Simulation summary

Measurements on unstrained Au2PbP2 (Cmcm) find a volume of 20.64 Å³/atom (diffraction). PBE predicts that orthorhombic Au2PbP2 (Cmcm) (under biaxial strain of +1.5% in the (010) plane) has a mean atomic volume of 22.2 Å³/atom. r²SCAN gives orthorhombic CdMn2O4 (Fddd) a largest on-site spin moment of 3.730 Bohr magnetons. PBE predicts that NdIrAuSi3 (P-6m2) has a net magnetic moment μ of 0.57 μ_B/atom. PBE predicts that anti-NiAs-type NbN (remark: doubtful) has an average electron speed at the Fermi level of 4.012 10⁵ m/s. PBEsol gives Co2PdPt (P21/m) (on the lattice of Co2PdNi) a density of states within about 0.2 eV of the Fermi energy of 0.980 states/eV per atom, a spin polarization near E_F of -56.78 % and a largest on-site spin moment of 1.774 Bohr magnetons. PBE gives an ultrathin sheet of GeSb2Se2Te2 (biaxial in-plane strain ε = +3.6%) a total energy per atom referenced to zero strain of 18.11 meV atom⁻¹ and an average in-plane stress σ_2D (+ tensile, − compressive) of 3.397 N/m. MACE-MPA-0 (machine-learned potential) predicts that hexagonal Li8RhO6 (P63cm) has an elastic modulus C44 of 39.61 GPa, a ν_H of 0.308, a longitudinal sound velocity v_l (polycrystalline) of 6.467 km/s, a polycrystalline shear wave velocity of 3.404 km/s and an elastic-constant Debye temperature T_D of 530.2 K. WC predicts that rhombohedral ordered EuS0.5Te0.5 (R-3m) has an average electron speed at the Fermi level of 1.584 10⁵ m/s and a largest on-site spin moment of 6.754 Bohr magnetons. r²SCAN gives rhombohedral MnSnSe3 (R3) a net magnetic moment μ of 0.77 μ_B/atom. In the lab, Si (Ia-3) shows a Debye temperature of 517 K (polycrystal, calorimetric, low-temperature heat capacity). PBE predicts that Si-III has an elastic-constant Debye temperature T_D of 608.3 K. r²SCAN predicts that rhombohedral SbFeO3 (R3m) (-1.5% [0001] uniaxial strain) has a mean transverse strain ε_trans of 0.192 %. PET-MAD-S 1.6 (machine-learned potential) predicts that TlGaF4 (I-4m2) (remark: without LO-TO splitting) has a highest Γ-point phonon frequency of 609 cm^-1. PBE predicts that HgCdSSe (P3m1) has a calculated VBM–CBM gap of 0.00 eV. MACE-MPA-0 (machine-learned potential) predicts that cubic ordered Mg2Sn0.5Si0.5O4 (F-43m) (+3% biaxial (001) strain at constant perpendicular cell length) has a total energy per atom referenced to zero strain of 19.42 meV atom⁻¹ and a mean in-plane stress σ_∥ (positive = tensile) of 8.816 GPa. PBE predicts that cubic CuAlCr4S8 (F-43m) (under biaxial strain of +0.5% in the (111) plane) has a net magnetic moment μ of 0.86 μ_B/atom. PBEsol predicts that MoFeCuMg (P4mm) has a mean atomic volume of 13.9 Å³/atom. PBE+D3(BJ) gives trigonal WHfS3Se (P3m1) an enthalpy of formation of -1.07 eV/atom. PET-OMAD-S (machine-learned potential) predicts that monoclinic Hf3NbAlSi3 (Pm) has a K_0 of 143 GPa. r²SCAN predicts that hexagonal LaHg2 (P6/mmm) (under biaxial strain of -1% in the (0001) plane) has a density of states within about 0.2 eV of the Fermi energy of 0.764 states/eV per atom, an average electron speed at the Fermi level of 4.731 10⁵ m/s, a total energy per atom referenced to zero strain of 1.842 meV atom⁻¹ and a mean in-plane stress σ_∥ (positive = tensile) of -1.233 GPa. PBE+D3(BJ) predicts that CuSnO2 (P4mm) has a crystal density of 5.895 g/cm³, an average nearest-neighbor distance of 2.035 Å, an a-axis length of 3.858 Å, a unit-cell parameter c of 4.056 Å and a mean Cu-site bond distance (CN = 4) of 1.959 Å. PBE predicts that monoclinic Hf2ZrMoO8 (P2) has an enthalpy of formation of -2.99 eV/atom. When BaSi2 (orthorhombic, Pnma) is measured, the highest zone-centre phonon is 486 cm⁻¹ (film, Raman microscopy). revPBE predicts that trigonal BaSi2 (-4.5% biaxial (0001) strain at constant perpendicular cell length) (remark: without LO-TO splitting) has a highest Γ-point phonon frequency of 462 cm^-1. PBE+D3(BJ) predicts that trigonal ordered Zr0.5Ti0.5S2 (P-3m1) (+3.6% shear, axes [0001] and [1-100]) has a total energy per atom referenced to zero strain of 1.213 meV atom⁻¹ and a shearing stress (τ) of 0.512 GPa. PBE+D3(BJ) gives orthorhombic B4N3P (Pmm2) (remark: doubtful) a hole eff. mass (directional harmonic avg.) of 0.445 m0. When unstrained MgTe (β, wurtzite, P63mc) is measured, the band gap is 3.49 eV (direct). HSE06@PBE predicts that wurtzite MgTe (+1.5% biaxial (0001) strain at constant perpendicular cell length) has a calculated smallest valence-to-conduction band gap at the same k-point of 2.948 eV. PBEsol gives Nb3WO8 (Cmmm) (at 9 GPa) a density of states within about 0.4 eV of the Fermi energy of 0.444 states/eV per atom. LDA predicts that trigonal ordered InTe0.5Se0.25S0.25 (P3m1) (-3% biaxial (0001) strain at constant perpendicular cell length) has a total energy per atom referenced to zero strain of 15.46 meV atom⁻¹ and a mean in-plane stress σ_∥ (positive = tensile) of -2.903 GPa. As measured, unstrained HgSe (F-43m) has a highest zone-centre phonon of 133 cm⁻¹ (90 K, Raman scattering). PBE+D3(BJ) predicts that cinnabar-type HgSe (P3221) (+0.75% biaxial strain in the (0001) plane) (remark: without LO-TO splitting) has a highest Γ-point phonon frequency of 210 cm^-1. WC gives orthorhombic K5AuO2I2 (Pbam) (remark: doubtful: the result may have an error that comes from the set-up or the analysis) a hole eff. mass (directional harmonic avg.) of 4.211 m0. SevenNet-l3i5 (machine-learned potential) gives ZrNbCSi (R3m) an enthalpy of formation of -0.71 eV/atom. PBEsol gives alpha-BeSO4 (-1% [110] uniaxial strain) a calculated VBM–CBM gap of 7.01 eV. PBE predicts that CdP (Pbca) (remark: doubtful) has an effective mass of electrons of 0.26 m0.